DFT results

orthorhombic ZnAsP (Pna21, No. 33) by r2SCANh -> calculated minimum direct band gap 2.47 eV, calculated E_gap with SO coupling 2.05 eV, theoretical density 4.40 g/cm³, ΔE vs. competing phases 22 meV per atom
monoclinic SnGaInCdN4 (Pc, No. 7) by r2SCAN+rVV10 -> calculated minimum direct band gap 0.45 eV
trigonal ZrPdS2 (P3m1, No. 156) by HSE06 -> calculated minimum direct band gap 1.13 eV
monoclinic SbAsO3 (P21/c, No. 14) by HSE06 -> calculated minimum direct band gap 4.65 eV
trigonal Mn3CdSeS3 (P3m1, No. 156) by HSE06 -> calculated minimum direct band gap 2.11 eV
NiSn(BO3)2 (R-3) by r2SCAN+U -> calculated minimum direct band gap 4.28 eV
monoclinic IrRhSe3 (P21/c, No. 14) by HSE06 -> calculated minimum direct band gap 0.72 eV
orthorhombic Zn3As2 (Pnn2, No. 34) by r2SCANh -> calculated minimum direct band gap 0.56 eV, theoretical density 5.92 g/cm³, ΔE vs. competing phases 36 meV per atom; vs observed: Zn3As2 (I41/acd): band gap = 1.0 eV; Zn3As2 (phase not stated): density = 5.53 g/cm³ (300 K)